Al₂In₃P₅ [I4̄m2] | TASK | harmonic average of the effective mass of holes over crystal directions 0.315 mₑ
primitive-mixed CuAu CZTS, -2.4% biaxial strain in the (001) plane | HSEsol | V/N 19.0 A^3/atom; vs experimental value: unstrained Cu2ZnSnS4 (I-4): volume = 20.02 Å³/atom (293 K, diffraction)
O₇Sb₂Te₂ [C2/m] | PBEsol | V/N 15.8 A^3/atom
Tl2SCl6 [Fm-3m] | LDA | V/N 22.8 A^3/atom
Ga₂In₃N₈Sc₃ [P2/m] | r2SCAN | V/N 11.4 A^3/atom
Cu₂GeHgS₂Te₂ [Fmm2], -0.8% biaxial strain in the (010) plane | r2SCAN | lowest optical phonon frequency at Γ (imaginary shown as negative) 21.54 cm^-1
BeCu₂Se₄Si [I4̄2m] | r2SCANh | V/N 19.7 A^3/atom
TaV2N3 [P4/mmm] | r2SCAN | lowest optical phonon frequency at Γ (imaginary shown as negative) -147.6 cm^-1
MnCoTe [F-43m], -3% uniaxial strain along [111] | r2SCAN | cell length a 5.824 angstrom | density ρ 8.128 g cm⁻³ | average distance from each atom to its closest neighbor 2.480 angstrom | shortest Mn nearest-neighbour distance 2.476 angstrom | longest Mn bond length in the first coordination shell 2.537 angstrom | average Poisson strain 0.918 %
CHfSc₂Sn [P4/mmm] | LDA | N(E) within ~0.2 eV of EF 0.500 states/eV per atom
Ba₂IrNi [R3m] | vdW-DF2 | N(E) within ~0.2 eV of EF 1.175 states/eV per atom | average vF 1.828 10⁵ m/s | maximum spin magnetic moment on a single atom 0.000 μB
HfGaGe [Imma] | SG4 (remark: doubtful: it relaxed to a cell whose proportions differ from the given one's by over 8%) | N(E) within ~0.2 eV of EF 0.554 states/eV per atom